When Nb3Ru4Al [R-3m] is calculated with DFT-PBEsol, the second-order elastic constant C44 is 41.97 GPa, the polycrystalline Poisson's ratio ν (Hill average) is 0.399, the longitudinal wave speed cL in a polycrystal is 5.727 km/s, the aggregate shear-wave velocity VS is 2.350 km/s and the θD^el is 321.8 K.
We ran DFT-PBEsol on LiTaIrAl [F4̄3m] and found that its formation energy from the elements is -0.7 eV per atom.
When Sc₄AuAg₂In [R3̄m] is calculated with BEEF-vdW, the calculated Eg is 0.0 eV.
We ran mBJ on CsHgTlCl₆ [P312] (+3% uniaxial strain along [11-20]) and found that its electron effective mass m* is 2.42 m_e.
When ordered Ta₀.₅Nb₀.₅C [P6̄m2] (at 20 GPa) is calculated with WC, the electronic DOS in a window of about ±0.2 eV centered on the Fermi energy is 0.390 states/eV per atom and the ⟨vF⟩ is 4.584 10⁵ m/s.
We ran DFT-PBEsol on tetragonal SrC₂ and found that its mean high-frequency relative permittivity is 3.720 and its long-wavelength refractive index n∞ averaged over polarisation directions is 1.929.
When VRuCoGa [P4mm] is calculated with DFT-HSE06, the formation energy from the elements is -0.5 eV per atom.
When unstrained WO3 (P21/c) is measured, the band gap is 2.7 eV. When α-WO₃ [P4/nmm] (+2.25% shear strain between [001] and [100]) is calculated with AM05, the calculated Eg is 0.4 eV.
We ran DFT-r2SCAN on Ru₂PdNiSiGe₃ [Pm] and found that its atomic volume is 14 Å³ per atom.
We ran rVV10 on V₄Nb₂MoWTe₁₆ [Amm2] and found that its electronic DOS in a window of about ±0.4 eV centered on the Fermi energy is 0.544 states/eV per atom, its spin polarization ratio near the Fermi energy is -5.91 % and its maximum local spin moment is 1.036 μ_B.
We ran DFT-r2SCAN on Li₄FeP₂ [Immm] and found that its formation energy from the elements is -0.3 eV per atom.
We ran PET-MAD-S 1.6 (machine-learned potential) on Au₂HgSiSSe₃ [Cm] and found that its lowest q = 0 optical phonon frequency ν_opt (minus sign if imaginary) is 21.82 1/cm.
In the lab, unstrained NpSn3 (Pm-3m) shows an ordered moment of 0.28 μB (for Np). When NpSn₃ [Pm3̄m] (+4.5% biaxial strain in the (001) plane) is calculated with HISS, the electronic DOS in a window of about ±0.4 eV centered on the Fermi energy is 0.478 states/eV per atom and the maximum local spin moment is 3.932 μ_B.
When In₂CoAu₃Sn₃ [P3m1] (on the lattice of In2AgAu3Sn3) is calculated with vdW-DF2, the electronic DOS in a window of about ±0.2 eV centered on the Fermi energy is 0.658 states/eV per atom and the maximum local spin moment is 1.635 μ_B.
In the lab, unstrained MgSiO3 (Pbca) shows a volume of 10.43 Å³/atom (diffraction). When MgSiO3 post-perovskite [Cmcm] (+2.4% uniaxial strain along [100]) is calculated with DFT-HSE06, the atomic volume is 8 Å³ per atom.
We ran DFT-r2SCAN on MnPtCoGe [F4̄3m] and found that its D_calc is 11.54 g/cc, its nearest-neighbor distance averaged over all atoms is 2.613 Å, its unit cell dimension a is 6.034 Å and its average distance from the Pt site to its 8 nearest neighbors is 2.613 Å.
When Sr2CaSn3O9 [Pm] is calculated with MACE-MPA-0 (machine-learned potential) (remark: without LO-TO splitting), the maximum zone-center phonon frequency (no LO-TO splitting) is 691 1/cm.
We ran MACE-MPA-0 (machine-learned potential) on CrPdNi₂ [F222] and found that its incompressibility is 168 GPa.
We ran BLYP+U on RbTaCl₆ [C2/m] and found that its direction-averaged hole mass mh (harmonic mean) is 1.794 m_e.
When Zr4MoN5 [R-3m] is calculated with rMS-RPBEl, the atomic volume is 12 Å³ per atom.
When Sc₅IrIn₄ [P4/mmm] (+1% biaxial strain in the (001) plane, other dimensions held) is calculated with vdW-DF-C09, the electronic DOS in a window of about ±0.2 eV centered on the Fermi energy is 0.802 states/eV per atom.
Measurements on unstrained C6H11AuCl2S3 (P212121) find a volume of 12.50 Å³/atom (173 K, diffraction). When C6H11AuCl2S3 [P212121] (+2% uniaxial strain along [001]) is calculated with rVV10, the atomic volume is 12 Å³ per atom.
We ran GLLB-SC on Pb₂Mg₂SSe₃ [P4mm] (+1.5% biaxial strain in the (110) plane) and found that its direction-averaged hole mass mh (harmonic mean) is 0.282 m_e.
When ordered MgS₀.₁₂₅Se₀.₈₇₅ [P3m1] (-3% biaxial strain in the (0001) plane) is calculated with SCAN+rVV10, the electron effective mass m* is 0.22 m_e.
We ran DFT-HSE06 on Mg₅HgSTe₅ [Pmm2] and found that its formation energy from the elements is -1.0 eV per atom.
We ran PET-OMat-S (machine-learned potential) on Sc₄RhCo₂Cd [R3̄m] and found that its atomic volume is 17 Å³ per atom.
We ran DFT-r2SCAN on Sn2CuTe2F2 [P-4m2] and found that its formation energy from the elements is -1.0 eV per atom.
We ran DFT-PBEsol on CoRh₂Te₂Se₂ [Imma] and found that its calculated Eg is 0.0 eV.
When SrMgAg2Au3 [C2] is calculated with DFT-PBEsol, the formation energy from the elements is -0.4 eV per atom.
We ran TPSS on Fe₃Pd₃Mn₂ [Pmmm] (remark: not the ground state) and found that its electronic DOS in a window of about ±0.2 eV centered on the Fermi energy is 0.932 states/eV per atom, its spin polarization ratio near the Fermi energy is -59.20 % and its maximum local spin moment is 3.511 μ_B.
We ran CHGNet 0.3.0 (machine-learned potential) on Bi₂VAsO₈ [I4̄] (remark: without LO-TO splitting) and found that its maximum zone-center phonon frequency (no LO-TO splitting) is 730 1/cm.
We ran MACE-MPA-0 (machine-learned potential) on Ge₇Si₂C₃ [Cm] and found that its polycrystalline shear modulus in the Voigt-Reuss-Hill approximation is 44.44 GPa, its polycrystalline Young's modulus (Hill) is 120.1 GPa, its polycrystalline Poisson's ratio ν (Hill average) is 0.351, its Vickers hardness (empirical model) is 6.711 GPa, its longitudinal wave speed cL in a polycrystal is 6.165 km/s and its aggregate shear-wave velocity VS is 2.952 km/s.